First-principles data

CrIr₅ [No. 123]
functional: r²SCAN
cell length a: 2.700 angstrom
c: 11.33 angstrom

Sb2CrS6 [C2/m]
functional: r2SCAN+rVV10
cell length a: 15.58 angstrom
b lattice parameter: 3.596 angstrom
c: 7.201 angstrom
crystallographic density Dx: 4.126 g/cm^3
mean nearest-neighbour (NN) spacing: 2.471 angstrom
conventional unit-cell parameter β: 103.2 deg

RuSn₂ [No. 140]
functional: r²SCAN
cell length a: 6.386 angstrom
c: 5.777 angstrom
measured: a = 6.389, c = 5.693 Å (diffraction)

Sr2BiF2, (101) film, about 8 Å thick (on the ordered crystal's own axes)
functional: GGA-PBEsol
cell length a: 4.027 angstrom
b lattice parameter: 14.86 angstrom
mean nearest-neighbour (NN) spacing: 2.563 angstrom
vertical distance between the top and bottom atoms: 6.198 angstrom

V₂MoIr [No. 225], substitutional Pt on the Ir site (Pt_Ir), 1 in 8
functional: r²SCAN
cell length a: 6.063 angstrom
average bond length at the dopant site (8 nearest neighbors): 2.673 angstrom
per-atom volume change ΔV/V0: 0.258 %

lithium niobate-type zinc metagermanate, substitutional As on the Zn site (As_Zn), 1 in 8
functional: r²SCAN
cell length a: 5.072 angstrom
c: 13.22 angstrom
average bond length at the dopant site (3 nearest neighbors): 2.050 angstrom
per-atom volume change ΔV/V0: 3.544 %

CaCoGa₄ [No. 11], substitutional Ni on the Co site (Ni_Co), 1 in 4
functional: r²SCAN
cell length a: 4.067 angstrom
b lattice parameter: 6.506 angstrom
c: 8.020 angstrom
average bond length at the dopant site (7 nearest neighbors): 2.440 angstrom
per-atom volume change ΔV/V0: -0.014 %

LaCuIn2 [Cmcm]
functional: r²SCAN
cell length a: 4.474 angstrom
b lattice parameter: 11.42 angstrom
c: 7.385 angstrom
crystallographic density Dx: 7.604 g/cm^3
mean nearest-neighbour (NN) spacing: 2.831 angstrom
shortest nearest-neighbor distance: 2.719 angstrom

TiNiAl₆ [No. 5]
functional: r²SCAN
cell length a: 8.828 angstrom
b lattice parameter: 11.62 angstrom
c: 7.652 angstrom
crystallographic density Dx: 3.777 g/cm^3
mean nearest-neighbour (NN) spacing: 2.677 angstrom
conventional unit-cell parameter β: 115.5 deg

Mg₂Sc₂MnS₆ [No. 12]
functional: HSE06
cell length a: 6.341 angstrom
b lattice parameter: 11.19 angstrom
c: 6.369 angstrom
crystallographic density Dx: 2.999 g/cm^3
mean nearest-neighbour (NN) spacing: 2.546 angstrom
conventional unit-cell parameter β: 109.0 deg

K2Li2ZrTe4 [C222]
functional: r²SCAN
cell length a: 6.580 angstrom
b lattice parameter: 14.55 angstrom
c: 6.567 angstrom

AlB₃As₄ [No. 160], substitutional Te on the As site (Te_As) (site 4 of 4), 1 in 16
functional: r²SCAN
cell length a: 3.546 angstrom
c: 35.59 angstrom
average bond length at the dopant site (3 nearest neighbors): 2.322 angstrom
per-atom volume change ΔV/V0: 1.968 %

ordered Hf₀.₇₅Zr₀.₂₅Se₀.₂₅Te₁.₇₅, 2D sheet
functional: r²SCAN
cell length a: 3.986 angstrom
b lattice parameter: 13.81 angstrom
vertical distance between the top and bottom atoms: 3.603 angstrom

Sr₂MgRhO₆ [No. 148], substitutional Na on the Sr site (Na_Sr), 1 in 6
functional: GGA-PBEsol
remark: not the ground state; doubtful
cell length a: 5.543 angstrom
c: 13.38 angstrom
average bond length at the dopant site (12 nearest neighbors): 2.781 angstrom
per-atom volume change ΔV/V0: -0.951 %

beta-tungsten diphosphide, substitutional Sn on the P site (Sn_P) (4-fold site), 1 in 24
functional: r²SCAN
cell length a: 3.192 angstrom
b lattice parameter: 11.26 angstrom
c: 5.026 angstrom
mean separation between the doped site and its nearest neighbour (NN): 2.404 angstrom
per-atom volume change ΔV/V0: 1.833 %

Ga2TeSe [P63mc], Sb substituting for Te, under +0.8% of biaxial strain in the (0001) plane, 25% Sb
functional: rev-vdW-DF2
cell length a: 3.987 angstrom
c: 16.29 angstrom
average bond length at the dopant site (3 nearest neighbors): 2.725 angstrom
per-atom volume change ΔV/V0: -0.558 %

ordered Hf₀.₇₅Ti₀.₂₅S₁.₇₅Se₀.₂₅ [No. 8], substitutional Lu on the Hf site (Lu_Hf) (next to 4 S and 2 Se), 1 in 9
functional: r2SCAN+D3(BJ)
cell length a: 13.26 angstrom
b lattice parameter: 3.601 angstrom
c: 12.51 angstrom
average bond length at the dopant site (6 nearest neighbors): 2.657 angstrom
per-atom volume change ΔV/V0: -0.180 %

wolframite-type nickel(II) molybdate, substitutional N on the O site (N_O) (next to 1 Mo and 2 Ni), 1 in 16
functional: r²SCAN
remark: not the ground state
cell length a: 4.544 angstrom
b lattice parameter: 5.639 angstrom
c: 4.882 angstrom
average bond length at the dopant site (3 nearest neighbors): 1.890 angstrom
per-atom volume change ΔV/V0: -0.666 %

BaGe₂As₂ [No. 105], substitutional Se on the As site (Se_As), 1 in 16
functional: r²SCAN
cell length a: 7.868 angstrom
c: 8.677 angstrom
average bond length at the dopant site (2 nearest neighbors): 2.506 angstrom
per-atom volume change ΔV/V0: -0.137 %

Ta₅Si₃N [No. 193], substitutional vanadium on the Ta site (17-fold site), 5% V
functional: r²SCAN
cell length a: 7.420 angstrom
c: 5.371 angstrom
average bond length at the dopant site (2 nearest neighbors): 2.136 angstrom
per-atom volume change ΔV/V0: -0.559 %

RhCu₂Al₄ [No. 65], substitutional Mn on the Cu site (Mn_Cu), 1 in 8
functional: GGA-PBEsol
cell length a: 5.991 angstrom
b lattice parameter: 8.131 angstrom
c: 4.066 angstrom
average bond length at the dopant site (12 nearest neighbors): 2.620 angstrom
per-atom volume change ΔV/V0: -0.168 %

Y₃InO [No. 194], substitutional Se on the O site (Se_O), 1 in 6
functional: r²SCAN
cell length a: 6.871 angstrom
c: 5.705 angstrom
average bond length at the dopant site (6 nearest neighbors): 2.677 angstrom
per-atom volume change ΔV/V0: 4.576 %

K₂H₆PbO₆ [No. 148], substitutional S on the O site (S_O), 1 in 24
functional: HSE06
cell length a: 7.007 angstrom
c: 12.46 angstrom
mean separation between the doped site and its nearest neighbour (NN): 1.974 angstrom
per-atom volume change ΔV/V0: 4.913 %

In2GaP3 [Pmm2], Sb substituting for P (site 4 of 4), 1 in 12
functional: r²SCAN
cell length a: 4.098 angstrom
b lattice parameter: 12.34 angstrom
c: 5.803 angstrom
average bond length at the dopant site (4 nearest neighbors): 2.733 angstrom
per-atom volume change ΔV/V0: 2.833 %

BeZn₂STe₂ [No. 186], substitutional Se on the S site (Se_S), 1 in 8
functional: r²SCAN
cell length a: 4.053 angstrom
c: 19.97 angstrom
mean separation between the doped site and its nearest neighbour (NN): 2.221 angstrom
per-atom volume change ΔV/V0: 0.574 %

InAl2Sb3 [C2]
functional: HSE06
cell length a: 14.05 angstrom
b lattice parameter: 6.290 angstrom
c: 8.897 angstrom
crystallographic density Dx: 4.753 g/cm^3
mean nearest-neighbour (NN) spacing: 2.695 angstrom
conventional unit-cell parameter β: 108.4 deg

Sr₃CoC₃N₃ [No. 176]
functional: HSE06
cell length a: 8.661 angstrom
c: 5.401 angstrom

Mn2CoNi5 [P4/mmm], Mo substituting for Mn (next to 12 Ni), 1 in 8
functional: r²SCAN
cell length a: 3.582 angstrom
c: 7.069 angstrom
average bond length at the dopant site (12 nearest neighbors): 2.521 angstrom
per-atom volume change ΔV/V0: 0.433 %

InGa₂NAs₂ [No. 44], substitutional Si on the Ga site (Si_Ga) (next to 4 As), 10% Si
functional: r²SCAN
cell length a: 3.805 angstrom
b lattice parameter: 3.871 angstrom
c: 16.29 angstrom
average bond length at the dopant site (4 nearest neighbors): 2.343 angstrom
per-atom volume change ΔV/V0: -0.037 %

LaAl₂Si₂ [No. 164]
functional: r²SCAN
cell length a: 4.228 angstrom
c: 7.039 angstrom

ordered Sc₀.₅Al₀.₅N [No. 6], substitutional Ga on the Al site (Ga_Al) (site 3 of 4), 1 in 8
functional: r²SCAN
cell length a: 5.804 angstrom
b lattice parameter: 3.323 angstrom
c: 10.23 angstrom
average bond length at the dopant site (4 nearest neighbors): 1.972 angstrom
per-atom volume change ΔV/V0: 0.718 %

MgRuIn₂ [No. 63], substitutional Os on the Ru site (Os_Ru), 1 in 6
functional: r²SCAN
cell length a: 3.452 angstrom
b lattice parameter: 10.46 angstrom
c: 8.694 angstrom
average bond length at the dopant site (11 nearest neighbors): 2.918 angstrom
per-atom volume change ΔV/V0: 0.154 %